{"formula": "CuTi5Nb18O36", "sg": "P1", "xc": "r²SCAN+U", "energy of formation [eV/atom]": -2.74}
{"formula": "TaAlO₄", "sg": "No. 12", "xc": "r2SCAN meta-GGA", "energy of formation [eV/atom]": -3.20}
{"formula": "Mg₁₅PbGe₈Si₈N₃₂", "sg": "No. 1", "xc": "r²SCANh", "energy of formation [eV/atom]": -0.92}
{"formula": "Al₇Ni₄La₃", "sg": "No. 12", "xc": "r²SCAN+rVV10", "energy of formation [eV/atom]": -0.51}
{"formula": "ternary skutterudite Rh₂Ge₃Se₃", "sg": "No. 148", "xc": "r²SCAN+rVV10", "energy of formation [eV/atom]": -0.56}
{"formula": "Cr₂Hf₂C₃", "sg": "No. 12", "xc": "DFT (PBEsol)", "energy of formation [eV/atom]": -0.61}
{"formula": "Y3C2", "sg": "P-3m1", "xc": "rev-vdW-DF2", "energy of formation [eV/atom]": -0.38}
{"formula": "ZrSn2S4", "sg": "Pbam", "xc": "r²SCAN+rVV10", "energy of formation [eV/atom]": -1.04}
{"formula": "Al₄Hf₂C₅", "sg": "No. 166", "xc": "r2SCAN meta-GGA", "energy of formation [eV/atom]": -0.53}
{"formula": "RhLa", "sg": "No. 63", "lab value": "formation enthalpy -113 kJ/mol (298 K, high temperature calorimetry)", "xc": "r2SCAN meta-GGA", "energy of formation [eV/atom]": -0.77}
{"formula": "Na₈Si₇O₁₈", "sg": "No. 166", "xc": "r2SCAN meta-GGA", "energy of formation [eV/atom]": -2.67}
{"formula": "Cu₂GeTe₃", "sg": "No. 9", "lab value": "Cu2GeTe3 (phase not stated): formation enthalpy -92 kJ/mol (298 K, EMF)", "xc": "r2SCAN meta-GGA", "energy of formation [eV/atom]": -0.12}
{"formula": "ZrS₃", "sg": "No. 11", "lab value": "formation enthalpy -619.8 kJ/mol (powder, assessed value from Chemical Thermodynamics of Zirconium)", "xc": "r²SCAN+rVV10", "energy of formation [eV/atom]": -1.44}
{"formula": "Th₂CN", "sg": "No. 166", "xc": "r2SCAN meta-GGA", "energy of formation [eV/atom]": -1.10}
{"formula": "CrCu₃Se₄", "sg": "No. 215", "xc": "r2SCAN meta-GGA", "energy of formation [eV/atom]": -0.38}
{"formula": "Ti₁₂CdPb₇O₃₂", "sg": "No. 8", "xc": "HSE06+D3", "energy of formation [eV/atom]": -2.54}
{"formula": "GaV₃C", "sg": "No. 63", "xc": "r²SCAN+rVV10", "energy of formation [eV/atom]": -0.50}
{"formula": "BaOTe", "sg": "P4/nmm", "case": "no spin", "xc": "r2SCAN meta-GGA", "energy of formation [eV/atom]": -1.73}
{"formula": "SnScO", "sg": "No. 129", "xc": "r2SCAN meta-GGA", "energy of formation [eV/atom]": -2.20}
{"formula": "Sb2Se2S", "sg": "R-3m", "xc": "HSE06+D3", "energy of formation [eV/atom]": -0.26}
{"formula": "Ba3MgTl", "sg": "Cmcm", "xc": "r²SCAN+rVV10", "energy of formation [eV/atom]": -0.26}
{"formula": "SnV₆As", "sg": "No. 200", "xc": "r2SCAN meta-GGA", "energy of formation [eV/atom]": -0.30}
{"formula": "InCu₃Te₄", "sg": "No. 115", "xc": "r2SCAN meta-GGA", "energy of formation [eV/atom]": -0.19}
{"formula": "SnTi₃O₈", "sg": "No. 3", "xc": "r2SCAN meta-GGA", "energy of formation [eV/atom]": -2.95}